Simulation summary

Compound & Space group & System & Method & Remark & Heat of formation [eV atom⁻¹] & measured \\
\hline
YAu2Cd & Fm-3m & - & MS2 & doubtful: it includes the strain energy of another functional's geometry & -0.70 & - \\
beta-Si3N4 & P63/m & started as P63 & rSCAN & doubtful: it includes the strain energy of another functional's geometry & -1.34 & formation enthalpy = -828 kJ/mol (powder, 298.15 K, fluorine combustion calorimetry) \\
MoCrC$_2$S$_2$ & P2/m & - & PBE & - & 0.50 & - \\
NbMoS$_4$ & P$\bar{6}$m2 & - & PBE+D3(BJ) & - & -1.08 & - \\
LiCoGa$_2$ & Fm$\bar{3}$m & - & LDA & - & -0.39 & - \\
LiBiSn$_2$O$_6$ & P4/mmm & - & MACE-MPA-0 (machine-learned potential) & - & -1.53 & - \\
In2NP & P-6m2 & - & LDA & doubtful: it includes the strain energy of another functional's geometry & 0.56 & - \\
MgGeO$_2$ & P4mm & - & r2SCAN & doubtful: it includes the strain energy of another functional's geometry & -1.77 & - \\
NiPdRh$_4$S$_8$ & F$\bar{4}$3m & - & PBE & - & -0.45 & - \\
CdSnO2 & P4/nmm & - & MACE-MPA-0 (machine-learned potential) & doubtful: it includes the strain energy of another functional's geometry & -1.13 & - \\
Zr2Sn3Al3 & P-4m2 & - & PET-OMAD-S (machine-learned potential) & - & -0.27 & - \\
ordered Sn$_{0.25}$Si$_{1.25}$Ge$_{0.5}$C & Cm & - & r2SCAN & - & 0.34 & - \\
Ti3HfSi4 & Pmmm & - & PET-OMAD-S (machine-learned potential) & - & -0.58 & - \\
rock salt titanium carbide & - & - & LDA & - & -1.00 & formation enthalpy = -43.85 kcal/mol (cubic) \\
HfSi$_4$C$_5$ & I$\bar{4}$m2 & - & AM05 & doubtful: it includes the strain energy of another functional's geometry & -0.11 & - \\
LiCd$_5$O$_3$F$_5$ & R3m & - & SevenNet-0 (machine-learned potential) & - & -1.73 & - \\
ordered Sc$_{0.375}$In$_{0.25}$Al$_{0.375}$N & Cm & - & MACE-MPA-0 (machine-learned potential) & - & -1.02 & - \\
Ti$_6$Mn$_2$BC$_4$ & R$\bar{3}$m & - & PBE & - & -0.46 & - \\
PbHg$_3$S$_4$ & R3m & - & MACE-MPA-0 (machine-learned potential) & - & -0.18 & - \\
Pd$_3$Nb$_2$Se$_8$ & Pbam & - & PBE & - & -0.64 & - \\
Mg$_3$MnSi$_2$O$_8$ & P2$_1$/c & - & PBE+U & - & -3.06 & - \\
L12 Pt3Mn & Pm-3m & spins ferromagnetic & r2SCAN+rVV10 & - & -0.52 & - \\
PbHgF3 & R3c & - & PET-MAD-S 1.6 (machine-learned potential) & - & -1.86 & - \\
SnWS3Se & P3m1 & - & r2SCAN+D3(BJ) & - & -0.45 & - \\
ordered TiSi$_{0.5}$Ge$_{0.5}$ & Pmmm & - & LAK & - & -0.38 & - \\
Nb3ZrO8 & Pmm2 & - & MACE-MPA-0 (machine-learned potential) & - & -2.69 & - \\
FeRhNi$_2$ & Pmm2 & - & optB86b-vdW & doubtful: it includes the strain energy of another functional's geometry & -0.04 & - \\
Sn$_2$TiNbO$_6$ & P4/mmm & - & SevenNet-l3i5 (machine-learned potential) & - & -2.04 & - \\
In$_4$Al$_2$As$_3$Sb$_3$ & C2 & - & MACE-MPA-0 (machine-learned potential) & - & -0.21 & - \\
YSc$_2$In$_3$N$_6$ & P3m1 & - & LDA & doubtful: it includes the strain energy of another functional's geometry & -1.14 & - \\
ordered ZrGe$_{0.5}$Si$_{0.5}$O$_4$ & Cmm2 & - & PBE & - & -2.64 & - \\
strontium iron niobate (Sr$_2$FeNbO$_6$) & P4/mmm & - & PBEsol & - & -2.64 & - \\